Simulation summary

We ran SevenNet-l3i5 (machine-learned potential) on tetragonal ordered KTa0.5Nb0.5Se3 (P4/mmm) and found that its lowest optical phonon at the zone centre (negative if imaginary) is -119.4 cm⁻¹.
We ran DFT-PBE on cubic KTiHf2O6 (Fm-3m) and found that its elastic constant C44 is 55.10 GPa, its largest spin moment on one atom is 1.259 μB, its Poisson's ratio (Hill average) is 0.281, its longitudinal speed of sound in a polycrystal is 6.411 km/s, its transverse speed of sound in a polycrystal is 3.538 km/s and its elastic Debye temperature is 488.5 K.
When tetragonal Sr2TiTaO6 (P4/mmm) is calculated with optB88-vdW, the density of states within about 0.2 eV of the Fermi level is 0.218 states/eV per atom.
Measurements on Sb (R-3m) find a volume of 30.20 Å³/atom (diffraction). We ran PBE+D3(BJ) on rhombohedral elemental antimony (R-3m) and found that its volume is 29.7 Å³/atom.
When tetragonal Fe7CoCr4O16 (P-4m2) is calculated with PBE+U, the energy of formation is -1.92 eV/atom.
When orthorhombic ordered SnS0.5Se0.5 (Amm2) ((001) plane strained biaxially by -2%) is calculated with rev-vdW-DF2, the longest distance from Sn to its first shell of neighbours is 2.924 Å and the strain normal to the (001) plane is 0.763 %.
When PtIrNiAl (R3m) is calculated with SevenNet-l3i5 (machine-learned potential), the lowest optical phonon at the zone centre (negative if imaginary) is 58.49 cm⁻¹.
We ran DFT-PBE on Ca2ScTaO6 (Pmm2) and found that its computed band gap is 2.91 eV.
As measured, Rb2TeCl6 (Fm-3m) has an optical gap of 2.38 eV (300 K, diffuse reflectance). We ran DFT-r2SCAN on vacancy-ordered double perovskite Rb2TeCl6 (Fm-3m) and found that its computed band gap is 2.77 eV.
When Ti2Mo2SeTe7 (P3m1) (-1.6% biaxial strain in the (0001) plane) is calculated with rev-vdW-DF2, the lattice constant a is 3.550 Å, the lattice constant c is 27.81 Å, the density is 6.892 g/cm³, the mean distance to the nearest neighbour is 2.716 Å, the shortest distance from Mo to its first shell of neighbours is 2.736 Å and the longest distance from Mo to its first shell of neighbours is 2.741 Å.
When TaPtS4 (P2/m) is calculated with DFT-PBE (remark: doubtful: it includes the strain energy of another functional's geometry), the energy of formation is -0.56 eV/atom.
We ran DFT (LDA) on a free-standing 2D crystal of ordered GaTe0.5Se0.5 (remark: doubtful) and found that its electron affinity is 4.28 eV.
We ran rigid-ion Morse (force field) on tetragonal barium titanium oxide (P4mm) (+1.2% uniaxial strain parallel to [001]) (remark: doubtful) and found that its energy relative to the unstrained cell is 0.749 meV/atom and its uniaxial stress, positive in tension is 1.513 GPa.
When tetragonal ordered Ba0.5Ca0.5NbO3 (P4/mmm) is calculated with DFT-PBEsol, the density of states at the Fermi level is 0.265 states/eV per atom.
We ran DFT-PBEsol on anti-Ruddlesden–Popper Ca4As2O (I4/mmm) (+2% uniaxial strain parallel to [001]) and found that its lowest optical phonon at the zone centre (negative if imaginary) is 45.31 cm⁻¹.
When tetragonal Mg2CdPbO4 (P4mm) is calculated with DFT-HSE06, the computed smallest direct gap is 2.138 eV.
We ran DFT (LDA) on VO2 (I4/m) (at 10 GPa) and found that its net moment is 0.33 μB/atom.
We ran rev-vdW-DF2 on trigonal ordered W0.75Mo0.25S0.25Se1.75 (P3m1) and found that its lattice constant a is 3.285 Å, its lattice constant c is 25.99 Å, its density is 8.427 g/cm³, its mean distance to the nearest neighbour is 2.523 Å, its shortest distance from S to its first shell of neighbours is 2.434 Å and its longest distance from S to its first shell of neighbours is 2.434 Å.
When trigonal TiMoS2Se2 (P3m1) (+1% uniaxial strain parallel to [11-20]) is calculated with DFT (LDA), the energy relative to the unstrained cell is 0.920 meV/atom and the uniaxial stress, positive in tension is 1.536 GPa.
When tetragonal MnPdPtCo (P4mm) is calculated with MACE-MPA-0 (machine-learned potential) (remark: doubtful: it relaxed to a cell whose proportions differ from the given one's by over 8%), the bulk modulus is 153 GPa.
We ran DFT-PBE on hexagonal ordered CsCdCl1.5Br1.5 (P-6m2) ((10-10) plane strained biaxially by +2%) and found that its lattice constant c is 6.897 Å, its density is 3.853 g/cm³, its mean distance to the nearest neighbour is 2.951 Å, its shortest distance from Cl to its first shell of neighbours is 2.672 Å, its longest distance from Cl to its first shell of neighbours is 2.683 Å and its strain normal to the (10-10) plane is -1.190 %.
We ran PET-OMAD-S (machine-learned potential) on a sheet of Mo3SSe3Te2 (-0.5% biaxial strain in its plane) and found that its energy relative to the unstrained cell is 0.684 meV/atom and its mean in-plane stress, positive in tension is -0.675 N/m.
We ran HSEsol on monoclinic ordered CsFeCl1.5I1.5 (Cm) and found that its computed band gap is 2.99 eV.
We ran HSE06@PBE on monoclinic Sr2SeSO2 (Cc) ((001) plane strained biaxially by +2%) and found that its computed smallest direct gap is 2.476 eV.
Experiment gives HfO2 (monoclinic, P21/c) at ambient pressure a band gap of 5.8 eV. When monoclinic hafnium dioxide (at a pressure of 5 GPa) is calculated with GLLB-SC, the computed band gap is 7.15 eV.
When rhombohedral Cu3Rh (R-3m) is calculated with MACE-MPA-0 (machine-learned potential), the elastic constant C44 is 55.35 GPa, the Poisson's ratio (Hill average) is 0.318, the longitudinal speed of sound in a polycrystal is 4.970 km/s, the transverse speed of sound in a polycrystal is 2.565 km/s and the elastic Debye temperature is 365.5 K.
We ran HSEsol on orthorhombic KBiHf2O6 (Amm2) (at a pressure of 5 GPa) and found that its computed smallest direct gap is 5.275 eV.
We ran DFT-PBEsol on Si2GeO6 (C222) (-1% biaxial strain in the (100) plane) and found that its mean electron mass is 0.54 m_e.
We ran DFT-PBEsol on monoclinic ordered Sn2.5Ge1.5Pb (Cm) and found that its volume is 32.8 Å³/atom.
When cubic Si (elemental silicon) (Ia-3) (at a pressure of 4.5 GPa) is calculated with SCC-DFTB (tight binding), the lowest optical phonon at the zone centre (negative if imaginary) is 165.3 cm⁻¹.
When tetragonal Co2Cu (I4/mmm) is calculated with SevenNet-0 (machine-learned potential), the volume is 13.3 Å³/atom.
When trigonal ordered Ga1.5Al0.5NAs (P3m1) is calculated with PET-MAD-S 1.6 (machine-learned potential), the energy of formation is -0.31 eV/atom.